{"compound": "γ-InSe", "space_group": "R3m", "system": "gap: G0W0, wavelength: 589, thickness: 500", "method": "r²SCAN+rVV10 with independent particles and G0W0's gap, where absorption reaches 1 per μm", "photon energy at α = 1 × 10⁴ cm⁻¹ [eV]": 1.49}
{"compound": "IrOsTa", "space_group": "Cmmm", "method": "r²SCAN", "tensile strain at maximum stress [%]": 28, "ideal tensile strength in the [001] direction [GPa]": 56.4}
{"compound": "Sr3C4Te", "space_group": "Immm", "method": "r²SCAN", "ΔEf [eV atom⁻¹]": -0.6}
{"compound": "AsC4Ta2TiV2", "space_group": "P6_3/mmc", "method": "r²SCAN", "K0 [GPa]": 249}
{"compound": "La2MnO6Sr", "space_group": "P-1", "method": "r²SCAN+U", "volume [Å3/atom]": 14}
{"compound": "Pd3S2", "space_group": "R32", "method": "r²SCAN", "volume [Å3/atom]": 17}
{"compound": "MgGeO3", "space_group": "C2/m", "method": "DD-RSH-CAM with spin-orbit coupling", "calculated band gap Eg [eV]": 6.8, "experiment": "MgGeO3 (Pbca): optical gap = 5.68 eV (polycrystal, 295 K, diffuse reflectance)"}
{"compound": "Al2O3", "space_group": "Cc", "method": "r²SCAN", "elastic shear modulus [GPa]": 48, "modulus of elasticity in tension [GPa]": 124, "experiment": "Al2O3 (R-3c): Young's modulus = 390 GPa (99% Al2O3 ceramic); Al2O3 (corundum, R-3c): shear modulus = 152 GPa (ceramic, 99.5% purity)"}
{"compound": "MnFeF5", "space_group": "P-1", "method": "r²SCAN+U", "ΔEf [eV atom⁻¹]": -2.8}
{"compound": "Na3Li2Fe3Zr4O15", "space_group": "P-62m", "method": "r²SCAN", "volume [Å3/atom]": 12}
{"compound": "AgF7Sr2", "space_group": "P-1", "method": "r²SCAN", "ΔEf [eV atom⁻¹]": -3.0}
{"compound": "FeNi3Si2", "space_group": "Pmc2_1", "method": "r²SCAN", "volume [Å3/atom]": 11}
{"compound": "CoGaMn", "space_group": "I-4m2", "method": "r²SCAN", "volume [Å3/atom]": 14}
{"compound": "SrO", "space_group": "P63/mmc", "method": "diffusion Monte Carlo on cohesion (with LDA's fixed nodes, against r²SCAN)", "diffusion Monte Carlo correction to the cohesive energy [eV atom⁻¹]": -0.11}
{"compound": "Hf2MoO5", "space_group": "P-1", "method": "r²SCAN", "maximum local magnetic moment [μ_B]": 0.64, "μ0M [T]": 0.00}
{"compound": "Co2O5Sb2", "space_group": "C2/c", "method": "r²SCAN+U+rVV10", "volumetric mass density [g cm⁻³]": 4.64, "energy relative to the most stable decomposition products [meV per atom]": 92}
{"compound": "AlAu2", "space_group": "Fm-3m", "method": "the learned potential PET-MAD, at its own relaxed structure and not DFT's", "equilibrium volume predicted by a machine-learned interatomic potential [Å3/atom]": 18.50, "ML-potential energy of formation for structures optimised with the same potential [eV atom⁻¹]": -0.292, "machine-learned force field energy above the hull of competing phases at MLFF-optimised geometries [meV per atom]": 27, "experiment": "AlAu2 (γ): formation enthalpy = -104.7 kJ/mol, or -0.3617 eV/atom"}
{"compound": "SbSc2Te3", "space_group": "Cm", "method": "r²SCAN+rVV10", "volumetric mass density [g cm⁻³]": 5.49, "energy relative to the most stable decomposition products [meV per atom]": 25, "cohesive energy [eV atom⁻¹]": 4.30, "N(EF) [per eV per atom]": 0.07}
{"compound": "GeSc2Sn", "space_group": "C2/m", "method": "r²SCAN", "total magnetic moment per atom [Bohr magnetons per atom]": 0.0}
{"compound": "Cu2ZnO4", "space_group": "Fd-3m", "system": "transition: Curie", "method": "HSE06 fit to orders", "mean-field TC from exchange constants fitted to HSE06 energies of magnetic configurations [K]": 364, "Curie-Weiss temperature from HSE06 energy mapping [K]": 364, "magnon band width W_mag (HSE06 fit to spin configurations) [meV]": 158, "spin stiffness D (HSE06, fit to magnetic orderings) [meV Å²]": 44}
{"compound": "GeNiO5Ru", "space_group": "P-1", "method": "r²SCAN+U", "total magnetic moment per atom [Bohr magnetons per atom]": 0.2}
{"compound": "NNbZn", "space_group": "P4mm", "method": "r²SCAN", "total magnetic moment per atom [Bohr magnetons per atom]": 0.0}
{"compound": "LiMo6N12V3", "space_group": "P2_1/c", "method": "GGA-PBEsol", "ΔEf [eV atom⁻¹]": -0.8}
{"compound": "O5Si2Sn", "space_group": "Pna2_1", "method": "r²SCAN+rVV10", "volumetric mass density [g cm⁻³]": 3.81, "energy relative to the most stable decomposition products [meV per atom]": 56, "cohesive energy [eV atom⁻¹]": 6.02}